Q: What does HLE17 give for the Sr-Li-Au-In compound Sr2LiAuIn4 (Amm2, No. 38)?
A: The N(E) within ~0.2 eV of E_F is 0.465 states/eV per atom.

Q: What does r²SCAN give for the thallium telluride TlTe2 (C2/m, No. 12)?
A: The N(E) within ~0.2 eV of E_F is 0.161 states/eV per atom.

Task: estimate the GGA-PBEsol result for the Sr-Ni-Cu-Au compound SrNiCuAu (Pm, No. 6).
Answer: N(E) within ~0.2 eV of E_F 0.468 states/eV per atom

Q: What does LDA (VWN) give for Pt7Sb (Fm-3m)?
A: The N(E) within ~0.2 eV of E_F is 1.127 states/eV per atom.

Q: What does HISS give for the Sc-Pt-Ni compound ScPt2Ni (I4/mmm, No. 139)?
A: The N(E) within ~0.2 eV of E_F is 0.345 states/eV per atom, the DOS spin polarization near E_F is -37.85 % and the maximum local spin moment is 1.313 Bohr magnetons.

Q: What does r²SCAN give for Co2Ir (I4/mcm)?
A: The N(E) within ~0.2 eV of E_F is 0.925 states/eV per atom, the DOS spin polarization near E_F is -38.61 % and the maximum local spin moment is 2.048 Bohr magnetons.

Task: estimate the PBEsol+D3 result for cadmium tin arsenide (Cm, No. 8) (with the lattice vectors of HgSnAs2).
Answer: N(E) within ~0.2 eV of E_F 0.192 states/eV per atom and average electron speed at the Fermi level 3.627 10⁵ m/s

Task: estimate the r²SCAN result for the Sr-Mg-Au-In compound SrMg2Au2In2 (R-3m, No. 166).
Answer: N(E) within ~0.2 eV of E_F 0.369 states/eV per atom

Q: What does sX-LDA give for Heusler Pd2YSb?
A: The N(E) within ~0.2 eV of E_F is 0.178 states/eV per atom and the average electron speed at the Fermi level is 6.828 10⁵ m/s.

Q: What does WC give for the manganese germanide Mn3Ge (Pm-3m, No. 221) (+3% strain along [001], no Poisson relaxation)?
A: The N(E) within ~0.2 eV of E_F is 1.183 states/eV per atom, the average electron speed at the Fermi level is 1.828 10⁵ m/s, the DOS spin polarization near E_F is 53.81 %, the maximum local spin moment is 1.736 Bohr magnetons, the MAE (positive for easy axis) is -0.059 meV atom⁻¹ and the MAE per unit volume (positive for easy-axis anisotropy) is -0.778 MJ/m³.
Experiment gives Mn3Ge (P63/mmc) an ordered moment of 2.5 μB (for Mn, roughly, at 100 K, by neutron diffraction, on a powder). Experiment gives unstrained Mn3Ge (D0_22, I4/mmm) a magnetic anisotropy constant of 0.91 MJ/m³ (298 K).

Task: estimate the DFT-LDA result for the Ir-Pt compound IrPt5 (C2/m, No. 12) (pressurized to 16 GPa).
Answer: N(E) within ~0.2 eV of E_F 1.491 states/eV per atom

Task: estimate the OFR2 result for the tungsten aluminum carbide W5Al2C3 (R-3m, No. 166) (pressurized to 15 GPa).
Answer: N(E) within ~0.2 eV of E_F 0.631 states/eV per atom

Task: estimate the LAK result for delta-SnAu (P63/mmc, No. 194) ((0001)-plane biaxial strain: +2%, cell clamped out of plane).
Answer: N(E) within ~0.2 eV of E_F 0.343 states/eV per atom, average electron speed at the Fermi level 11.59 10⁵ m/s, strain-induced change in total energy 6.934 meV atom⁻¹ and mean in-plane stress σ_∥ (positive = tensile) 2.048 GPa

Task: estimate the DFT-LDA result for the Co-Ag compound CoAg6 (R-3m, No. 166).
Answer: N(E) within ~0.2 eV of E_F 0.581 states/eV per atom, DOS spin polarization near E_F -52.28 % and maximum local spin moment 1.706 Bohr magnetons

Q: What does DFT-LDA give for IrRhGa4 (P4/mmm)?
A: The N(E) within ~0.2 eV of E_F is 0.468 states/eV per atom.

Q: What does HSE give for In2AlAsSb2 (F222) (+3% uniaxial strain along [001])?
A: The N(E) within ~0.2 eV of E_F is 0.359 states/eV per atom.

Q: What does PBEsol+U give for the molybdenum iridium oxide Mo2IrO6 (P-3m1, No. 164) (remark: not the ground state)?
A: The N(E) within ~0.2 eV of E_F is 0.150 states/eV per atom, the DOS spin polarization near E_F is -7.32 % and the maximum local spin moment is 1.883 Bohr magnetons.

Task: estimate the GGA-PBEsol result for Pt7Co (Fm-3m).
Answer: N(E) within ~0.2 eV of E_F 1.507 states/eV per atom, DOS spin polarization near E_F -27.80 %, arithmetic mean of the Voigt and Reuss shear moduli 91.41 GPa, modulus of elasticity (Hill average) 247.1 GPa, elastic stiffness coefficient c11 370.1 GPa and elastic stiffness coefficient c12 230.9 GPa

Q: What does GGA-PBEsol give for Y3CoC4 (C2/m)?
A: The N(E) within ~0.2 eV of E_F is 0.266 states/eV per atom, the arithmetic mean of the Voigt and Reuss shear moduli is 34.88 GPa, the modulus of elasticity (Hill average) is 95.80 GPa, the Poisson's ratio (Voigt–Reuss–Hill average) is 0.373, the speed of sound (longitudinal, polycrystalline) is 5.588 km s⁻¹ and the transverse wave speed c_T in a polycrystalline solid is 2.512 km s⁻¹.

Task: estimate the MVS result for ZrTaMo4 (Cmmm) (+2.4% shear strain between [010] and [001]).
Answer: N(E) within ~0.2 eV of E_F 0.513 states/eV per atom

Q: What does r2SCAN+rVV10 give for Ni4BSi (P4/mmm, No. 123)?
A: The N(E) within ~0.2 eV of E_F is 0.288 states/eV per atom.

Task: estimate the WC result for the Co-Ni-Zn compound CoNi2Zn (P4/mmm, No. 123).
Answer: N(E) within ~0.2 eV of E_F 0.868 states/eV per atom, average electron speed at the Fermi level 3.057 10⁵ m/s, DOS spin polarization near E_F -56.48 %, maximum local spin moment 1.707 Bohr magnetons, MAE (positive for easy axis) 0.008 meV atom⁻¹ and MAE per unit volume (positive for easy-axis anisotropy) 0.116 MJ/m³

Q: What does GGA-PBEsol give for Ta2Co4Si3Ge (Amm2, No. 38) (with the lattice vectors of Co4V2Si3Ge)?
A: The N(E) within ~0.2 eV of E_F is 0.472 states/eV per atom.

Task: estimate the WC result for the Ba-Pt-Au-Zn compound Ba4Pt2AuZn (P-6m2, No. 187) ((11-20) biaxial strain, ε = +0.8%).
Answer: N(E) within ~0.2 eV of E_F 0.646 states/eV per atom, strain-induced change in total energy 0.593 meV atom⁻¹ and mean in-plane stress σ_∥ (positive = tensile) 0.325 GPa